Simulation summary

Task: estimate the r²SCAN+rVV10 result for Mn3WO6 (No. 148) (remark: not the ground state).
Answer: largest spin moment on one atom 4.479 μB and median energy of the optical transitions 4.737 eV
As measured, Mn3WO6 (Ni3TeO6-type, R3) has an ordered moment of 4.2 μB (for Mn, 5 K, neutron powder diffraction).

Q: What does r2SCAN give for CuCrO2 (No. 194) (up-down-up-down spin configuration)?
A: The largest spin moment on one atom is 2.749 μB and the energy relative to the parallel start is -0.595 meV per Cr atom.
In the lab, CuCrO2 (R-3m) shows an ordered moment of 2.8 μB (single crystal, for Cr, 5 K, neutron diffraction).

Task: estimate the BEEF-vdW result for Rb2MnCl6 (No. 225) (up-up-down-down magnetic structure).
Answer: largest spin moment on one atom 2.879 μB and energy relative to the parallel start -3.909 meV per Mn atom

Q: What does LDA give for Mg2NiO3 (No. 71)?
A: The largest spin moment on one atom is 1.357 μB.

Q: What does r2SCAN give for LiFeBr2I2 (No. 5) ((001)-plane biaxial strain: +0.75%)?
A: The largest spin moment on one atom is 3.803 μB, the energy relative to the unstrained cell is 0.194 meV/atom and the mean in-plane stress, positive in tension is 0.112 GPa.

Q: What does HSE12s give for VNi2Te6 (No. 12)?
A: The largest spin moment on one atom is 2.020 μB.

Task: estimate the HISS result for VSn4S6Se4 (No. 156).
Answer: largest spin moment on one atom 1.944 μB

Q: What does r2SCAN give for MgCoZn4O6 (No. 143)?
A: The largest spin moment on one atom is 2.601 μB.